Computed values

Task: estimate the r2SCAN result for TiInSn (Cmcm).
Answer: volume 21 Å³ per atom

Task: estimate the r2SCAN result for scheelite-type barium tungsten oxide.
Answer: volume 17 Å³ per atom

Task: estimate the HSE06 result for L12 VNi3.
Answer: volume 11 Å³ per atom
Measurements on VNi3 (I4/mmm) find a volume of 11.14 Å³/atom (diffraction).

Task: estimate the r2SCAN result for KF (Fm-3m) (+0.8% biaxial strain in the (111) plane).
Answer: energy relative to the unstrained cell 0.180 meV/atom and mean in-plane stress, positive in tension 0.394 GPa

Q: What does r²SCAN+D3(BJ) give for HfPtS4 (P-3m1)?
A: The lowest optical phonon at the zone centre (negative if imaginary) is 27.17 cm⁻¹, the mean lattice thermal conductivity at 300 K is 39.95 W/(m K), the lattice thermal conductivity across the c axis at 300 K is 59.04 W/(m K) and the mean lattice thermal conductivity at 300 K with a single isotope of each element is 41.01 W/(m K).

Q: What does vdW-DF give for TaMn (Pm-3m)?
A: The density of states within about 0.2 eV of the Fermi level is 0.270 states/eV per atom and the mean Fermi velocity is 6.327 10⁵ m/s.

Q: What does BEEF-vdW give for ZrNi6Si4 (P-6m2)?
A: The volume is 12 Å³ per atom.

Q: What does HSE06 give for InGaAl2Sb2As2 (Cm) (+1.2% uniaxial strain along [010]) (remark: without LO-TO splitting)?
A: The highest zone-center phonon is 339 cm⁻¹.